PBEsol gives paraelectric lithium tantalate (-2.25% strain along [11̄00], no Poisson relaxation) a mean nearest-neighbour distance of 1.931 angstrom, a minimum first-shell coordination distance d_min of O of 1.920 angstrom and a largest O–ligand distance in the first coordination shell of 1.980 angstrom.

SevenNet-l3i5 (machine-learned potential) gives AlB2-type niobium diboride (P6/mmm, no. 191) (under uniaxial strain of +1% in the [0001] direction) a lowest zone-centre optic mode frequency (negative when imaginary) of 318.0 cm⁻¹.

optB86b-vdW predicts that an ultrathin sheet of Ga1 In1 S2 (biaxially strained in plane by +1%) (remark: doubtful) has an ionisation energy of 6.63 eV.

PBE+U predicts that Ge1 O6 Pb1 Zr2 (P4/mmm, no. 123) (remark: doubtful) has a reciprocal of the direction-averaged inverse hole effective mass of 1.753 m_0.

PBE gives Hf1 N2 Ti1 (P4/mmm, no. 123) (P = 6 GPa) a N(E) within ~0.2 eV of E_F of 0.404 states/eV per atom and an average v_F of 7.454 10⁵ m/s.

r²SCAN predicts that Ge9Si (I-4m2) (-2.4% biaxial strain in the (001) plane) has a lattice parameter a of 3.903 angstrom, a cell length c of 28.63 angstrom, a ρ of 5.192 g cm⁻³, a mean nearest-neighbour distance of 2.416 angstrom, a minimum first-shell coordination distance d_min of Si of 2.391 angstrom and a largest Si–ligand distance in the first coordination shell of 2.391 angstrom.

PBEsol gives Al1 As1 Ga2 P2 (P3m1, no. 156) (under uniaxial strain of -1% in the [11̄00] direction) a lattice parameter a of 3.876 angstrom, a cell length c of 9.582 angstrom, a ρ of 4.014 g cm⁻³, a mean nearest-neighbour distance of 2.369 angstrom, a minimum first-shell coordination distance d_min of Ga of 2.356 angstrom and a largest Ga–ligand distance in the first coordination shell of 2.447 angstrom.

LDA predicts that Ag2PbBiI (P3m1) has a volume per atom of 28.6 Å³ per atom.

PBEsol gives Hf1 O4 W1 (Pmn2₁, no. 31) (remark: doubtful: it includes the strain energy of another functional's geometry) a formation energy of -2.70 eV/atom.

LDA predicts that gallium antimonide (GaSb) (I4̄m2, no. 119) (under uniaxial strain of -1.5% in the [110] direction) has a volume per atom of 22.0 Å³ per atom.

PET-OMat-S (machine-learned potential) predicts that a sheet of PbSe (+1% uniaxial strain in its plane, at right angles to a shortest lattice vector, other dimensions held) (remark: without LO-TO splitting) has a highest Γ-point phonon frequency of 166 cm⁻¹.

PET-MAD-S 1.6+D3(BJ) (machine-learned potential) predicts that Zn3P2 (Ia-3) (+2% biaxial strain in the (001) plane) has a strain energy of 4.748 meV atom⁻¹ and an average in-plane stress (tensile positive) of 2.129 GPa.

PBE+D3(BJ) gives Al2 As1 Sb1 (R3m, no. 160) ((0001) biaxial strain, ε = -0.75%) a strain energy of 1.334 meV atom⁻¹ and an average in-plane stress (tensile positive) of -1.022 GPa.

PBEsol predicts that B20 ruthenium monosilicide has a volume per atom of 12.9 Å³ per atom.

PET-OMat-S+D3(BJ) (machine-learned potential) gives Ba2 La1 O6 Ru1 (R3̄, no. 148) (P = 2.5 GPa) a volume per atom of 15.5 Å³ per atom. When Ba2 La1 O6 Ru1 (P-1) at ambient pressure is measured, the volume is 15.59 Å³/atom (diffraction).

PBEsol gives LiCu (Pm-3m) (on the lattice of LiAu) a N(E) within ~0.2 eV of E_F of 0.301 states/eV per atom and an average v_F of 8.361 10⁵ m/s.

PET-OMat-S+D3(BJ) (machine-learned potential) predicts that Nb2 O10 Ta1 V1 (Pm, no. 6) ((001) biaxial strain, ε = -0.75%) has a strain energy of 0.996 meV atom⁻¹ and an average in-plane stress (tensile positive) of -1.575 GPa.

PET-OMat-S (machine-learned potential) gives Ag2 Au1 Ru1 (Pmm2, no. 25) a volume per atom of 16.7 Å³ per atom.

LDA predicts that an ultrathin sheet of S8 Sn3 Zr1 (+1.5% in-plane uniaxial strain perpendicular to the shortest lattice vector, other dimensions fixed) (remark: doubtful: the differences between the cells may be largely numerical noise or rounding) has a m_e* of 0.37 m_0.

LDA predicts that Ba1 Cu1 F1 Se1 (P4/nmm, no. 129) (remark: doubtful) has an average high-frequency dielectric constant of 6.369 and an isotropically averaged refractive index n(λ → ∞) of 2.524.

PBE predicts that Ag1 F2 Na1 (P3m1, no. 156) has a formation energy of -1.84 eV/atom.

r²SCAN predicts that Al1 N3 Sc1 Y1 (Imm2, no. 44) (under uniaxial strain of +2.4% in the [001] direction) has a reciprocal of the direction-averaged inverse hole effective mass of 0.406 m_0, a strain energy of 7.330 meV atom⁻¹ and a uniaxial stress (+ tensile, − compressive) of 8.429 GPa.

PBE+D3(BJ) gives HfSe2 (Pa-3) a ρ of 7.973 g cm⁻³, a mean nearest-neighbour distance of 2.680 angstrom, a lattice parameter a of 6.544 angstrom and a min. NN distance for Hf of 2.680 angstrom. Experimentally, HfSe2 (P-3m1) has a density of 7.46 g/cm³.

PBE predicts that Ir1 Li2 O6 Os1 (R3̄, no. 148) (ε_biax = -3% in the (0001) plane, all other strains zero) has a mean nearest-neighbour distance of 1.868 angstrom, a minimum first-shell coordination distance d_min of Os of 1.916 angstrom and a largest Os–ligand distance in the first coordination shell of 1.916 angstrom.

PBE predicts that Ge1 N2 O1 Si1 (Cm, no. 8) (under uniaxial strain of +2% in the [010] direction) (remark: doubtful) has a reciprocal of the direction-averaged inverse hole effective mass of 2.463 m_0.

LDA+U predicts that BaCu2O2 (I41/amd) (-1.5% biaxial strain in the (100) plane) has a reciprocal of the direction-averaged inverse hole effective mass of 0.796 m_0, a strain energy of 4.218 meV atom⁻¹ and an average in-plane stress (tensile positive) of -2.984 GPa.

vdW-DF-cx gives Ge2 Ir1 Pt3 Si2 (Pm, no. 6) a formation energy of -0.53 eV/atom.

SevenNet-0 (machine-learned potential) gives SrCaHf2O6 (Pmm2) a volume per atom of 14.1 Å³ per atom.

PBE gives SiGe (Amm2) a ρ of 3.804 g cm⁻³, a mean nearest-neighbour distance of 2.414 angstrom, a lattice parameter a of 3.962 angstrom, a b-axis length of 7.923 angstrom, a cell length c of 11.20 angstrom and a Ge-site bond length averaged over the 4 nearest neighbours of 2.439 angstrom.

PBE+U predicts that PbNi3Mn4O12 (R-3) has a lattice parameter a of 10.52 angstrom and a cell length c of 6.470 angstrom.

r²SCAN predicts that ZnSnN2 (Pca21) has an energy relative to the Pna21 ordering of 79.24 meV atom⁻¹.

PBE+D3(BJ) gives BiSbTe2 (P3m1) (-2.4% biaxial strain in the (0001) plane) a lowest zone-centre optic mode frequency (negative when imaginary) of 21.01 cm⁻¹.